Simulation summary

trigonal Ga$_2$AlSb$_3$ (P3m1) by HSE06 hybrid DFT → computed VBM–CBM gap 0.80 eV
PbSc2HfO6 (R3) by HSE06 hybrid DFT → computed VBM–CBM gap 4.30 eV
hexagonal Sc$_3$In by HSE12s → computed VBM–CBM gap 0.00 eV
tetragonal CaIrSi$_3$ (I4mm) by r2SCAN meta-GGA → computed VBM–CBM gap 0.00 eV [expt.: band gap = 0 eV (a metal, no gap)]
trigonal Ta$_4$Mo$_5$ (P$\bar{3}$m1) by HSE06 hybrid DFT → computed VBM–CBM gap 0.00 eV
KLaGeF6 (P3) by HSE06 hybrid DFT → computed VBM–CBM gap 6.11 eV
tetragonal ZrAuIn$_2$ (P4/mmm) by SCAN → computed VBM–CBM gap 0.00 eV
cubic double perovskite Sr$_2$MnTeO$_6$ by HSE12 (remark: not the ground state) → computed VBM–CBM gap 2.91 eV
Ca2LaTaO6 (R-3), +1.6% biaxial strain in the (0001) plane, other dimensions held by HSE06 hybrid DFT → computed VBM–CBM gap 4.93 eV
NbGe2 (Fddd) by r2SCAN+rVV10 → computed VBM–CBM gap 0.00 eV [expt.: NbGe2 (phase not stated): band gap = 0 eV (metallic, no gap)]
triclinic Lu$_3$CuO$_6$ (P$\bar{1}$), under uniaxial strain of +3% in the [100] direction, other dimensions fixed by HSE06 hybrid DFT (remark: doubtful: two programs disagree under PBEsol) → computed VBM–CBM gap 1.97 eV
Ni5Tl (Cmmm) by HSE06 hybrid DFT (remark: doubtful: the cell isn't fully relaxed) → computed VBM–CBM gap 0.00 eV
orthorhombic Ru$_2$RhNiAl$_4$ (Pmm2) by r2SCAN+SOC → computed VBM–CBM gap 0.00 eV
Cu2Si (P-62m), on the lattice of Pd2Si by r2SCAN+rVV10 → computed VBM–CBM gap 0.00 eV
rhombohedral MgLaPtAu (R3m) by N12-SX → computed VBM–CBM gap 0.00 eV
tetragonal LaBiO$_2$S (I4mm) by DFT-LDA → computed VBM–CBM gap 1.98 eV
tetragonal RbKLi$_2$Se$_2$ (P4mm), biaxially strained by -1.5% in the (110) plane by DFT-LDA → computed VBM–CBM gap 2.56 eV
Sn3SSeTe (Cm) by DFT (PBEsol) → computed VBM–CBM gap 0.00 eV
ZrSiC2 (P3m1), +1.2% biaxial strain in the (0001) plane by r2SCAN0 → computed VBM–CBM gap 2.37 eV
AlB2-type TaB$_2$ by HSE06 hybrid DFT → computed VBM–CBM gap 0.00 eV [expt.: band gap = 0 eV (metallic, no gap)]
tetragonal BaCu$_2$S$_2$ (I4$_1$/amd) by HSE06 hybrid DFT → computed VBM–CBM gap 2.78 eV [expt.: BaCu2S2 (phase not stated): band gap = 2.3 eV]
monoclinic Ba$_2$SrCaS$_4$ (P2/m), +2.25% strain applied along the [100] axis by HLE17 → computed VBM–CBM gap 3.12 eV
zinc-blende BeS, at a pressure of 4.5 GPa by DFT (PBEsol) → computed VBM–CBM gap 2.81 eV [expt.: BeS (F-43m) at ambient pressure: band gap = 5.5 eV]
TiPt2S3Se3 (P3m1), -4.5% biaxial strain in the (0001) plane by TM → computed VBM–CBM gap 0.00 eV
cubic Nb$_3$Se (Pm$\bar{3}$n) by DFT-LDA → computed VBM–CBM gap 0.00 eV
tetragonal Cs$_2$MgI$_2$Cl$_2$ (I4/mmm), under uniaxial strain of -2.25% in the [100] direction, other dimensions fixed by HISS → computed VBM–CBM gap 5.06 eV
cubic Ti$_6$Nb$_2$CN (Fm$\bar{3}$m) by HSE06 hybrid DFT → computed VBM–CBM gap 0.00 eV
cubic PoO$_2$ (Fm$\bar{3}$m), (001) in-plane biaxial strain of +3%, no out-of-plane cell relaxation by DFT (PBEsol) → computed VBM–CBM gap 1.28 eV
cubic ZrNH (F$\bar{4}$3m) by MN15 → computed VBM–CBM gap 4.33 eV
BaCdIn3 (I-4m2), +1% uniaxial strain along [100] by HISS → computed VBM–CBM gap 0.00 eV
orthorhombic MoAl$_5$ (Amm2) by SCAN → computed VBM–CBM gap 0.00 eV
trigonal InGa$_3$AsSb$_3$ (P3m1) by HSE12 → computed VBM–CBM gap 0.00 eV